First-principles data

LaCdPTe (No. 166) was studied in r2SCANh, where its theoretical E_gap equals 1.11 eV. Within PBEsol+DMFT, PdAg3Au3In5 (P3m1) is found to have a theoretical E_gap of 0.00 eV. Within BEEF-vdW, Sr2Ca2Sb2Se (No. 139) (with the lattice vectors of Sr2Ca2Sb2S) is found to have a theoretical E_gap of 0.94 eV. Cs2HgSe2 (No. 12) (+1.2% biaxial strain parallel to (001)) was studied in rVV10, where its theoretical E_gap equals 1.43 eV. As measured, Cs2HgSe2 (Pbam) has an optical gap of 3.0 eV (at an unstated temperature, by diffuse reflectance, on a powder). Within DFT-HSE06, NiAl3 (No. 194) (with the lattice vectors of IrAl3) is found to have a theoretical E_gap of 0.00 eV. In the lab, unstrained NiAl3 (Pnma) shows a band gap of 0 eV (metallic, no gap). Si2Ge3 (R3m) (at 4.5 GPa) was studied in DFT-PBEsol, where its theoretical E_gap equals 0.34 eV. As measured, Si0.4Ge0.6 (alloy, amorphous) has an optical gap of 1.53 eV (film, hydrogenated (about 10 at.% H), E04 gap (absorption 10^4 cm-1), photothermal deflection spectroscopy). C6H14O5 (C2) (at 1.5 GPa) was studied in mBEEF, where its theoretical E_gap equals 6.75 eV. D019 Ti3Al (+1.2% biaxial strain parallel to (10-10)) was studied in r2SCAN-L, where its theoretical E_gap equals 0.00 eV. Experimentally, unstrained Ti3Al (P63/mmc) has a band gap of 0 eV (metallic, no gap). Within HSE06+D3, C6FI2N3O6 (No. 5) (+1% [001] uniaxial strain) is found to have a theoretical E_gap of 3.16 eV. Within WC, Mg5S4Te (No. 82) is found to have a theoretical E_gap of 2.76 eV. Within GW (G0W0 from PBE), C22H24S4 (No. 2) is found to have a theoretical E_gap of 3.41 eV. Within DFT (LDA), NbPt3 (No. 221) (+0.75% [001] uniaxial strain) is found to have a theoretical E_gap of 0.00 eV. PtAg6 (No. 139) was studied in DFT-PBEsol, where its theoretical E_gap equals 0.00 eV. Within DFT-r2SCAN, Pd5Li2Sb (No. 139) is found to have a theoretical E_gap of 0.00 eV. SiSe2 (No. 164) (+2.25% equibiaxial strain in (0001), other strain components zero) was studied in M06-SX, where its theoretical E_gap equals 1.39 eV. When unstrained SiSe2 (phase not stated) is measured, the band gap is 2.4 eV. Y8GaSb3Te4 (No. 166) was studied in DFT-PBEsol, where its theoretical E_gap equals 0.00 eV. C16H2Br2F10N4 (No. 2) (pressurized to 2 GPa) was studied in HSE06+D3, where its theoretical E_gap equals 2.72 eV. SrSnO3 (No. 74) was studied in GW (G0W0 from PBEsol), where its theoretical E_gap equals 3.43 eV. In experiments on SrSnO3 (orthorhombic perovskite, Pnma), the band gap is 4.27 eV (indirect). Within DFT (LDA), Mo2SSe3 (P3m1) (-1.5% biaxial strain in the (0001) plane) is found to have a theoretical E_gap of 0.78 eV. CrCo4Ga3 (P4/mmm) (at 12 GPa) was studied in DFT-HSE06, where its theoretical E_gap equals 0.00 eV. Within HSE06+D3, Sb4TeSe3Br4 (No. 156) is found to have a theoretical E_gap of 1.42 eV. Within HSE12, PdSiSe (Pca21) is found to have a theoretical E_gap of 0.53 eV. LaAu2Li2 (No. 139) (+1.6% equibiaxial strain in (001), other strain components zero) was studied in HISS+SOC, where its theoretical E_gap equals 0.00 eV. Al2NbVO8 (Pmma) (+2.4% biaxial strain in the (001) plane, other dimensions held) was studied in DFT-r2SCAN, where its theoretical E_gap equals 3.17 eV.